Computed values

* AgGaSTe in Aem2: DFT-PBE E_f -0.33 eV per atom
* IrPtSi2 in No. 11, +2% (010) biaxial strain: MACE-MPA-0 (machine-learned potential) E(ε) − E(0) 10.37 meV atom⁻¹, mean in-plane normal stress in the tension-positive convention 5.450 GPa
* BiPd in Cmc21, +0.8% biaxial strain in the (100) plane: DFT-PBEsol length of lattice vector a 8.664 angstrom, cell parameter along the b axis 7.254 angstrom, lattice constant c 10.68 angstrom, theoretical density 12.49 g/cc, mean nearest-neighbor separation 2.846 angstrom, minimum distance from Bi to its nearest neighbors 2.846 angstrom [experiment: BiPd (Cmc21): a = 8.707, b = 7.203, c = 10.662 Å (diffraction, on the paper's own axes); unstrained BiPd (sobolevskite, P63/mmc): density = 11.88 g/cm³ (X-ray density)]
* ZrWN2 in No. 164: DFT-r2SCAN density of electronic states g(E) within roughly 0.2 eV on either side of the Fermi level 0.280 states/eV per atom
* Ti3AlN in No. 221, +0.75% (001) biaxial strain: DFT-r2SCAN theoretical band gap E_g 0.00 eV
* 10H-ZnS in P63mc, +1.6% biaxial strain in the (0001) plane: DFT-r2SCAN directionally averaged hole effective mass (harmonic mean) 0.412 m₀, E(ε) − E(0) 4.815 meV atom⁻¹, mean in-plane normal stress in the tension-positive convention 2.560 GPa [experiment: unstrained ZnS (phase not stated): hole mass = 0.58 m_e (300 K, zincblende and wurtzite not distinguished)]
* ZrSnGe4Si2O16 in No. 8, -2.4% uniaxial strain parallel to [001]: optB88-vdW theoretical direct band gap 2.086 eV
* ordered CdS0.75Se0.25 in No. 25, +0.8% (001) biaxial strain: MACE-MPA-0 (machine-learned potential) mean atomic volume 27.3 A^3/atom
* elpasolite Cs2NaYF6 in No. 225: PBE0@PBE theoretical band gap E_g 9.82 eV
* SrPbRu2O6 in No. 225: DFT-PBE mean atomic volume 12.6 A^3/atom
* CoNiSb6 in No. 12, +1% (001) biaxial strain: DFT-PBE theoretical band gap E_g 0.00 eV
* ordered Hg0.5Zn0.5Se in No. 186: DFT-PBEsol Voigt–Reuss–Hill shear modulus 18.88 GPa, Young's modulus (Voigt–Reuss–Hill average) 50.91 GPa, C11 77.99 GPa, C12 44.72 GPa, C13 39.61 GPa, C33 102.2 GPa